Computed values

* KCu3Te2 (C2/m): r2SCAN meta-GGA electronic dielectric permittivity εel (r2SCAN meta-GGA) 8.61
* BaGeP2 (I-42d): r2SCAN meta-GGA theoretical density 4.34 g/cc, decomposition energy ΔEd (compound minus competing phases) 59 meV per atom, cohesive energy of the solid 3.88 eV atom⁻¹
* SrCu2Ga (R-3m): DFT (PBEsol) net magnetic moment μ 0.00 μB per atom
* LiN2 (I4/mmm): DFT (PBE) enthalpy of formation -0.05 eV atom⁻¹
* CuZnScF6 (R3): r2SCAN meta-GGA enthalpy of formation -2.94 eV atom⁻¹
* Hg3ZnS2Cl4 (P6_3mc): r2SCAN meta-GGA V/N 25.7 Å3/atom
* SbI2Cl (Immm), gap: HSE06, wavelength: 589, thickness: 500: an independent-particle absorption spectrum (r2SCAN, shifted to HSE06's gap) calculated blueshift of the optical absorption onset from the electronic band gap 0.21 eV, polarization anisotropy of the absorption onset 0.11 eV, photovoltaic efficiency limit for an absorber thickness of 500 nm 25.5 %, birefringence at a wavelength of 589 nm 1.936
* Ba2BiInS5 (Cmc21): r2SCAN+rVV10 V/N 27.2 Å3/atom [lab value: volume = 27.36 Å³/atom (293 K, diffraction)]
* Cs4AgGaTe4 (I222), temperature: 300: Boltzmann equation in PET-MAD, on a structure that the potential relaxed and DFT didn't ratio of coherences' conductivity κC to total lattice thermal conductivity at room temperature (Boltzmann equation, machine-learned force field) 19 %, fraction of the scattering of heat-carrying phonons arising from four-phonon (4ph) processes at room temperature in a Boltzmann transport calculation with a machine learning interatomic potential (MLIP) 10 %, phonon mean-free-path at a normalised accumulated thermal conductivity of 0.5 at room temperature (Peierls–Boltzmann equation, ML interatomic potential) 11.5 nm
* CsVWO6 (P1): r2SCAN meta-GGA enthalpy of formation -2.47 eV atom⁻¹
* Na4CO4 (I-42m): r2SCAN meta-GGA electron effective mass m* 0.49 m_0
* Y(OH)2Br (P2_1/m): rev-vdW-DF2 calculated energy gap 3.75 eV
* IrTe6Cl3 (R-3c): r2SCAN+D4 net magnetic moment μ 0.00 μB per atom
* RhAu3Sn4 (P2/m): r2SCAN+rVV10 V/N 21.4 Å3/atom
* BrCl (Cmcm): the Bethe-Salpeter equation (on r2SCAN's bands) BSE-calculated electron–hole binding energy of the lowest-lying spin-singlet exciton 1.333 eV, energy offset ΔE of the lowest optically bright exciton from the lowest singlet state 1005 meV, total oscillator strength of the first bright excitonic transition 17.44 per nm³, oscillator strength of the first bright exciton along its strongest polarization direction 52.3 per nm³, singlet–triplet energy gap ΔEST 573.5 meV
* AlBC2 (R-3m): DFT-LDA absorption length at 30.4 nm (TDDFT) 40.7 nm, absorption length at 58.4 nm (TDDFT) 10.3 nm, TD-DFT reflectivity R at λ = 30.4 nm 0.90 %, TD-DFT reflectivity R at λ = 58.4 nm 17.7 %
* SrZnSn2O6 (P-31m): a calculation of effective masses (r2SCAN on HSE06's structure, without spin-orbit coupling) average hole effective mass 5.21 m_0, electron density-of-states effective mass 0.36 m_0, electron effective mass in the lightest direction 0.33 m_0, largest principal value of the conduction-band effective mass tensor 0.46 m_0, splitting between the lowest and next conduction bands at the conduction band minimum 3.85 eV, DOS effective mass md* for holes 12.48 m_0
* LiGaSi2O6 (C2/c): HSE06 hybrid DFT enthalpy of formation -2.59 eV atom⁻¹
* zinc-blende CdSe (F-43m): r2SCAN+D4 net magnetic moment μ 0.00 μB per atom
* CsCuMgTe2 (I-4m2), element: Cu: r2SCAN+rVV10, harmonic lowest Γ-point optical phonon frequency (r2SCAN, negative if imaginary) 56 cm-1, highest zone-centre mode frequency from r²SCAN, neglecting LO–TO splitting 287 cm-1, lowest r2SCAN phonon frequency at zone-boundary points q = G/2 (negative if imaginary) 32 cm-1, wavenumber of the largest imaginary mode at the r²SCAN level (written as negative, 0 if absent) 0 cm-1, maximum phonon frequency (r2SCAN) 293 cm-1, phonon DOS centroid (r2SCAN) 112 cm-1
* Cs3SbS4 (I-43m): r2SCAN meta-GGA net magnetic moment μ 0.00 μB per atom
* K3Be2F7 (P2_1/c): r2SCAN meta-GGA clamped-ion dielectric permittivity ε(∞) 1.80
* LiSr2RhH6 (P4/mmm): DFT (PBEsol) calculated energy gap 0.00 eV
* NaCrTiS4 (Pm): HSE06 hybrid DFT calculated direct gap Eg^dir 1.16 eV
* NaGaSnO4 (P21/m): r2SCAN meta-GGA theoretical density 5.02 g/cc, decomposition energy ΔEd (compound minus competing phases) 60 meV per atom, cohesive energy of the solid 4.57 eV atom⁻¹
* KLaS2 (R-3m): r2SCAN meta-GGA (remark: without LO-TO splitting) highest Γ-point phonon frequency 244 cm-1
* SrCuPF (P4/nmm): PBEsol, from the Fermi surface average plasma frequency 3.59 eV
* NaTaN2 (R-3m): r2SCAN+rVV10 enthalpy of formation -1.16 eV atom⁻¹
* TaRhP (Pnma): r2SCAN, from the optical spectrum plasma frequency ωp of the free electrons 3.20 eV
* tetragonal SnP: isotropic Eliashberg theory in PBEsol isotropic Eliashberg Tc 0.0 K [lab value: SnP (Fm-3m): superconducting temperature = 2.8 K]
* BaHgO2 (P-6m2): HSE06 hybrid DFT εs 7.5
* KI5O13 (C2): G0W0 with spin-orbit coupling calculated energy gap 4.56 eV